InS (P-1, triclinic)
functional: r2SCAN+D3(BJ)
volume: 23.7 Å³ per atom
experiment: InS (Pnnm): volume 23.29 Å³/atom (diffraction)